First-principles data

hybrid DFT (HSE06) gives ScPd$_2$Ga$_4$ (space group R$\bar{3}$m, #166) a D(E) averaged from about 0.2 eV below to about 0.2 eV above E$_F$ of 0.270 states/eV per atom. SG4 gives Sn$_5$Ge$_{10}$Si (space group P3m1, #156) a volume of 25.9 Å3/atom. WC predicts that PbTi2NbO6 (space group Fm-3m) (at 8 GPa) has a theoretical bandgap of 0.00 eV. DFT (PBEsol) predicts that EuAgTeF (space group P4/nmm) has a G$_{VRH}$ of 23.80 GPa, a VRH-averaged elastic modulus E of 62.82 GPa, a C11 of 96.35 GPa, a C12 of 41.32 GPa, a C13 of 46.98 GPa and a C33 of 66.68 GPa. DFT (r2SCAN) gives MgHg$_2$ZnTe$_4$ (space group R3m, #160) an electron effective mass of 0.05 m₀. B3PW91 gives YAgO$_2$ (space group R$\bar{3}$m, #166) a theoretical bandgap of 4.17 eV. HSE12 gives Hf4Zr2FeAs2 (space group Amm2) (-1% uniaxial strain along [010]) a D(E) averaged from about 0.2 eV below to about 0.2 eV above E$_F$ of 0.405 states/eV per atom, a ΔE vs. the undeformed cell of 1.153 meV atom⁻¹ and a σ$_{uniaxial}$ (tensile > 0) of -2.026 GPa. DFT (r2SCAN) predicts that Sc$_5$Bi$_4$Se (space group I4/m, #87) has a crystallographic density D$_x$ of 7.320 g cm⁻³, a mean distance to the closest neighbouring atom of 2.895 Å, a lattice parameter a of 9.331 Å, a c-axis length of 5.938 Å and a mean bond length between the Bi site and its 6 nearest neighbours of 2.979 Å. hybrid DFT (HSE06) predicts that K2CdTiO4 (space group I-4) (remark: doubtful: it relaxed to a cell whose proportions differ from the given one's by over 8%) has an electron effective mass of 0.65 m₀. PBEsol+DMFT gives Co$_3$Ni$_5$ (space group P4/mmm, #123) a long-time d-shell moment in the paramagnet (maximum over sites) of 1.049 Bohr magnetons, a maximum instantaneous local moment of a d shell of 1.671 Bohr magnetons and a mass enhancement m*/m of 2.398. DFT (r2SCAN) predicts that CaMg$_2$Hg$_3$O$_6$ (space group C2/m, #12) has a directional harmonic mean hole mass ⟨1/m$_h$*⟩⁻¹ of 1.292 m₀. DFT (PBEsol) predicts that Pt$_2$PSb$_2$Cl (space group P2$_1$, #4) has a volume of 20.1 Å3/atom. DFT (PBEsol) predicts that wurtzite ZnSe (space group P6$_3$mc, #186) (-1.5% uniaxial strain along [1-100]) has a directional harmonic mean hole mass ⟨1/m$_h$*⟩⁻¹ of 0.267 m₀, a ΔE vs. the undeformed cell of 1.222 meV atom⁻¹ and a σ$_{uniaxial}$ (tensile > 0) of -1.157 GPa. As measured, unstrained ZnSe (zincblende, F-43m) has a hole mass of 0.6 m_e. GLLB-SC predicts that TiRuAl2 (space group F-43m) (+0.75% biaxial strain in the (111) plane) has a directional harmonic mean hole mass ⟨1/m$_h$*⟩⁻¹ of 0.621 m₀. hybrid DFT (HSE06) predicts that Zr$_3$Pt$_4$P$_4$ (space group I$\bar{4}$2m, #121) has an electron effective mass of 0.37 m₀. DFT-LDA gives Rh$_2$ZnAuBi$_8$ (space group I4/mmm, #139) a theoretical bandgap of 0.00 eV. r2SCAN+rVV10 predicts that MgCdPb$_2$O$_4$ (space group Pmm2, #25) has a directional harmonic mean hole mass ⟨1/m$_h$*⟩⁻¹ of 0.829 m₀ and a median optical transition energy E$_{med}$ of 5.268 eV. DFT (r2SCAN) predicts that Nb$_8$Tl (space group I4/mmm, #139) has a D(E) averaged from about 0.2 eV below to about 0.2 eV above E$_F$ of 0.996 states/eV per atom, a G$_{VRH}$ of 34.71 GPa, a VRH-averaged elastic modulus E of 97.28 GPa, a C11 of 193.2 GPa, a C12 of 168.9 GPa and a C13 of 126.7 GPa. DFT (PBEsol) predicts that Mn2CuAu3 (space group Cmmm) (+1.2% shear strain between [001] and [100]) has a D(E) averaged from about 0.4 eV below to about 0.4 eV above E$_F$ of 0.606 states/eV per atom, a maximum local spin moment of 3.788 Bohr magnetons, a ΔE vs. the undeformed cell of 0.542 meV atom⁻¹ and a shear stress σ$_s$ of 0.951 GPa. PBEsol+D3 predicts that C$_{24}$H$_{18}$N$_6$ (space group P$\bar{1}$, #2) (at 1.5 GPa) has a theoretical bandgap of 0.17 eV. hybrid DFT (HSE06) gives ferroelectric orthorhombic HfO$_2$ a theoretical minimum direct band gap of 6.351 eV. Measurements on HfO2 (monoclinic, P21/c) find a smallest direct gap of 5.61 eV (powder, 300 K, diffuse reflectance). rigid-ion Morse (force field) predicts that SnSiO$_4$ (space group P312, #149) (P312 order with 12% unlike pairs) (remark: doubtful) has a total-energy difference E − E(ordered P63) of 53.00 meV atom⁻¹. HISS predicts that C$_{26}$H$_{12}$F$_2$N$_2$O$_4$ (space group P2$_1$/c, #14) (at 1 GPa) has a theoretical bandgap of 2.61 eV. SOGGA predicts that Ti$_2$NbS$_3$Te$_3$ (space group P3m1, #156) (remark: doubtful: it includes the strain energy of another functional's geometry) has a formation energy of -0.91 eV/atom. vdW-DF-cx gives Cd$_5$Cu$_3$ (space group I4mm, #107) a theoretical bandgap of 0.00 eV. r2SCAN+rVV10+SOC predicts that Cs2LuScSe4 (space group R-3m) (remark: doubtful: it includes the strain energy of another functional's geometry) has a formation energy of -1.92 eV/atom. r2SCAN+D3(BJ) gives COTe (space group R3m) (+2% uniaxial strain along [11-20], other dimensions held) (remark: doubtful: the differences between the cells may be largely numerical noise or rounding; without LO-TO splitting) a highest Γ-point phonon frequency of 1976 cm^-1. DFT (r2SCAN) predicts that hexagonal Rb2AgCuTe2 (space group P-6m2, hexagonal) has a C13 of 11.28 GPa, a C33 of 32.97 GPa, a C44 of 13.12 GPa, a Poisson's ratio from the Hill-averaged bulk and shear moduli of 0.256, a longitudinal sound velocity v$_l$ (polycrystalline) of 3.164 km s⁻¹ and a shear sound speed (polycrystalline) of 1.812 km s⁻¹. r2SCAN+D3(BJ) gives SiBr4 (space group C2/c) a median optical transition energy E$_{med}$ of 9.469 eV. hybrid DFT (HSE06) gives YbScRh$_2$Te$_2$ (space group P$\bar{4}$m2, #115) (+1% biaxial strain in the (001) plane) (remark: 4f levels left out) a theoretical bandgap of 0.00 eV. MS1 gives SbSeI (space group P6$_3$mc, #186) (remark: doubtful: it includes the strain energy of another functional's geometry) a formation energy of -0.30 eV/atom. As measured, SbSeI (Pnma) has a formation enthalpy of -22.3 kcal/mol, or -0.322 eV/atom (vapour pressure measurement). DFT (PBEsol) gives Nb6Fe7 (space group R-3m) (at 4 GPa) a (V − V$_0$)/V$_0$ of -1.853 %.